SrBi3CuS6 [Pmc21] by r²SCAN → rms vibrational amplitude of Cu in the a direction at 298 K 0.131 Å, root mean square displacement (RMSD) of Cu along the crystallographic b axis at 298 K 0.157 Å, rms thermal displacement of Cu atoms parallel to c at 298 K 0.127 Å, rms vibrational amplitude of S in the a direction at 298 K 0.100 Å, root mean square displacement (RMSD) of S along the crystallographic b axis at 298 K 0.108 Å, rms thermal displacement of S atoms parallel to c at 298 K 0.109 Å
Sn₃PdBa [#107] by r²SCAN → vibrational Helmholtz free energy at 50 K 18 meV/atom, vibrational Helmholtz free energy at 100 K 11 meV/atom, vibrational Helmholtz free energy at 200 K -18 meV/atom, vibrational Helmholtz free energy at 298 K -59 meV/atom, vibrational Helmholtz free energy at 600 K -229 meV/atom, vibrational Helmholtz free energy at 1000 K -514 meV/atom
TaAg₃S₄ [#215], at a temperature of 300 K by r2SCAN+rVV10 → lattice contribution to the thermal conductivity 1.7 W/mK, κ_lat without phonon-isotope scattering 1.7 W/mK, lattice thermal conductivity at a grain size of 100 nm 1.0 W/mK, lattice thermal diffusivity (D_lat) 1.2 mm²/s, volumetric specific heat at constant volume 1.40 MJ/(m³ K), heat-capacity-weighted anharmonic linewidth-to-frequency ratio in percent 5.0
Na₂Ge₃P₃ [#12] by r²SCAN → V/N 22.6 Å³ per atom
ordered Ba₀.₅Sr₀.₂₅Ca₀.₂₅Se [#10], electrons in the conduction band by HSE06 with spin–orbit coupling → Seebeck coefficient α for a doping density of 1e+18/cm³ at 600 K -579 μV K⁻¹, Seebeck coefficient α for a doping density of 1e+19/cm³ at 600 K -382 μV K⁻¹, Seebeck coefficient α for a doping density of 1e+20/cm³ at 600 K -196 μV K⁻¹, Seebeck coefficient α for a doping density of 1e+21/cm³ at 600 K -62 μV K⁻¹
SnCdSbAs [#24] by r2SCAN with spin–orbit coupling (remark: The undoped crystal's own electrons and holes change the coefficient by 10 μV/K or more up to 10¹⁹ per cm³ at 300 K, up to 10¹⁹ at 600 K and up to 10²⁰ at 900 K, and the second set's often at heavier doping and lower temperature too. Those values, of which some even have their sign reversed, hang on the gap, and on giving electrons and holes the same relaxation time. r2SCAN usually makes a gap too narrow. HSE06 gives these bands a gap of 0.01 eV) → undoped electrical conductivity over relaxation time along the c axis at 300 K 0.55 ×10¹⁸ per Ω m s, undoped electrical conductivity over relaxation time along the c axis at 600 K 1.5 ×10¹⁸ per Ω m s, undoped electrical conductivity over relaxation time along the c axis at 900 K 3.1 ×10¹⁸ per Ω m s
TiBa₂O₄ [#139] by r²SCAN → V/N 15.3 Å³ per atom [measured: TiBa2O4 (P21/c): volume = 17.65 Å³/atom (diffraction)]
PtGeS3 [C2/m], holes by HSE06 with spin–orbit coupling → Seebeck coefficient α for a doping density of 1e+18/cm³ at 900 K 657 μV K⁻¹, Seebeck coefficient α for a doping density of 1e+19/cm³ at 900 K 459 μV K⁻¹, Seebeck coefficient α for a doping density of 1e+20/cm³ at 900 K 265 μV K⁻¹, Seebeck coefficient α for a doping density of 1e+21/cm³ at 900 K 106 μV K⁻¹
Mg2RhH5 [P4/nmm] by r²SCAN (remark: has imaginary modes) → highest phonon frequency ω_max 2022 1/cm
MgNa₂GeO₄ [#7], hole carriers by r2SCAN with spin–orbit coupling (remark: The holes are so heavy that they may hop rather than move in bands, which the calculation assumes) → Seebeck coefficient α for a doping density of 1e+18/cm³ at 600 K 848 μV K⁻¹, Seebeck coefficient α for a doping density of 1e+19/cm³ at 600 K 649 μV K⁻¹, Seebeck coefficient α for a doping density of 1e+20/cm³ at 600 K 451 μV K⁻¹, Seebeck coefficient α for a doping density of 1e+21/cm³ at 600 K 255 μV K⁻¹
MnP4 [Cc] by r²SCAN → highest phonon frequency ω_max 545 1/cm, frequency of the uppermost LO branch as q → 0 537 1/cm, average phonon frequency ⟨ω⟩ 343 1/cm, first-moment Debye temperature 658 K, largest gap in the vibrational density of states (VDOS) 0 1/cm, ZPVE 63.8 meV/atom
kermesite (Sb₂OS₂) by r2SCAN+rVV10 → calculated lowest direct bandgap including spin-orbit interaction 1.45 eV
Ge2Ta2O8(SO4) [Cc] by r²SCAN → second-order elastic constant C11 138 GPa, second-order elastic constant C12 65.8 GPa, second-order elastic constant C13 44.6 GPa, second-order elastic constant C22 153 GPa, second-order elastic constant C23 47.8 GPa, second-order elastic constant C33 46.4 GPa
Sc₂SeO₆ [#150] by r²SCAN → rms thermal displacement of Sc atoms parallel to c at 298 K 0.067 Å, root-mean-square displacement of scandium perpendicular to the c axis at 298 K 0.068 Å, rms thermal displacement of Se atoms parallel to c at 298 K 0.059 Å, root-mean-square displacement of selenium perpendicular to the c axis at 298 K 0.056 Å, rms thermal displacement of O atoms parallel to c at 298 K 0.080 Å, root-mean-square displacement of oxygen perpendicular to the c axis at 298 K 0.078 Å
SrCoAs2O7 [P21/c], at 300 K by r2SCAN+U → frequency at which the normalised accumulated lattice thermal conductivity reaches 50% 49 1/cm, frequency at which the normalised accumulated lattice thermal conductivity reaches 90% 126 1/cm
Zr₄C₂SbSe [#187] by r²SCAN → T_c assuming an effective Coulomb repulsion μ* of 0.10 3.1 K, T_c assuming an effective Coulomb repulsion μ* of 0.16 1.2 K
C₈H₈N₂Na₂O₁₄U [#2] by r2SCAN+U → rms vibrational amplitude of Na in the a direction at 298 K 0.145 Å, root mean square displacement (RMSD) of Na along the crystallographic b axis at 298 K 0.156 Å, rms thermal displacement of Na atoms parallel to c at 298 K 0.149 Å, rms vibrational amplitude of U in the a direction at 298 K 0.108 Å, root mean square displacement (RMSD) of U along the crystallographic b axis at 298 K 0.099 Å, rms thermal displacement of U atoms parallel to c at 298 K 0.103 Å
ordered Sr₀.₅Ca₀.₅GeN₂ [#82] by r²SCAN (remark: signs depend on the cell's orientation) → piezoelectric charge constant (d14) 6.6 pC/N, piezoelectric charge constant (d15) 2.9 pC/N, piezoelectric charge constant (d31) 3.4 pC/N, piezoelectric charge constant (d36) 69.3 pC/N
AgCu3In4Te8 [P1] by r²SCAN → VBM shift per unit temperature at 300 K excluding lattice expansion -0.02 meV/K, zero-point renormalization of the valence band maximum at fixed lattice parameters 5 meV, electron–phonon renormalisation of the valence band maximum at 300 K with fixed lattice parameters -2 meV
La₂CaS₄ [#122], at a temperature of 600 K by r²SCAN → ω at 50% κ_ph accumulation (100 nm grains) 47 1/cm, ω at 90% κ_ph accumulation (100 nm grains) 153 1/cm
BiAuO3 [Pnma], at 300 K by r2SCAN+rVV10 → a-axis κ_ph within one 100 nm crystallite 1.6 W/mK, κ_L ∥ b (within one 100 nm grain) 6.7 W/mK, grain-interior phonon thermal conductivity parallel to c at 100 nm grain size 5.0 W/mK
In₂BaF₈ [#12], hole carriers by r2SCAN with spin–orbit coupling (remark: The holes are so heavy that they may hop rather than move in bands, which the calculation assumes) → Seebeck coefficient α for a doping density of 1e+18/cm³ at 900 K 818 μV K⁻¹, Seebeck coefficient α for a doping density of 1e+19/cm³ at 900 K 620 μV K⁻¹, Seebeck coefficient α for a doping density of 1e+20/cm³ at 900 K 421 μV K⁻¹, Seebeck coefficient α for a doping density of 1e+21/cm³ at 900 K 219 μV K⁻¹
ordered AgIn₀.₅Ga₀.₅Te₂ [#82], electrons in the conduction band by r2SCAN with spin–orbit coupling (remark: The undoped crystal's own electrons and holes change the coefficient by 10 μV/K or more up to 10¹⁸ per cm³ at 900 K, and the second set's often at heavier doping and lower temperature too. Those values hang on the gap, and on giving electrons and holes the same relaxation time. r2SCAN usually makes a gap too narrow. HSE06 gives these bands a gap of 0.93 eV) → (S²σ/τ)_max at T = 300 K 0.97 ×10¹⁰ W/(m K² s), (S²σ/τ)_max at T = 600 K 4.4 ×10¹⁰ W/(m K² s), (S²σ/τ)_max at T = 900 K 14 ×10¹⁰ W/(m K² s)
RhAgSe₂ [#166] by HSE06 with spin–orbit coupling → intrinsic S_aa(600 K) -505 μV K⁻¹, intrinsic S_aa(900 K) -372 μV K⁻¹, Seebeck coefficient S_c of the undoped material at 600 K -487 μV K⁻¹, Seebeck coefficient S_c of the undoped material at 900 K -392 μV K⁻¹
ordered Hg₀.₂Cd₀.₈S [#160] by r²SCAN → ordinary index of refraction n_o (E ⊥ c) 2.504, refractive index for polarisation parallel to the c-axis 2.455
CaAl2Si2-type Mg₂BaAs₂ [#164] by HSE06 with spin–orbit coupling → 900 K conductivity-to-relaxation-time ratio (undoped) 0.00065 ×10¹⁸ per Ω m s
PdGeSeS₂ [#12] by r2SCAN+rVV10 (remark: without LO-TO splitting) → highest optical phonon frequency at Γ 415 1/cm
LiScAs2O7 [C2] by r²SCAN → nearest-neighbour As–O distance 1.66 Å, nearest-neighbour Sc–O distance 2.03 Å, nearest-neighbour Li–O distance 2.10 Å
AgMgY [#189] by r²SCAN → energy below which phonons contribute half of the electrical resistivity at 77 K 10 meV
Eu₂SmLiO₄ [#62], at a temperature of 600 K by r²SCAN → a-axis κ_ph within one 100 nm crystallite 1.1 W/mK, κ_L ∥ b (within one 100 nm grain) 2.0 W/mK, grain-interior phonon thermal conductivity parallel to c at 100 nm grain size 1.0 W/mK
alpha-Na2S2 [P-62m], at 300 K by r²SCAN → 100 × F_cubic/F_harmonic at classical thermal displacements 29, Γ_4ph as a percentage of Γ_total for heat-carrying phonons 19, percent of lattice heat conduction due to interband phonon tunneling 18
K3V5O14 [P31m], holes by r2SCAN with spin–orbit coupling → (S²σ/τ)_max at T = 300 K 16 ×10¹⁰ W/(m K² s), (S²σ/τ)_max at T = 600 K 20 ×10¹⁰ W/(m K² s), (S²σ/τ)_max at T = 900 K 21 ×10¹⁰ W/(m K² s)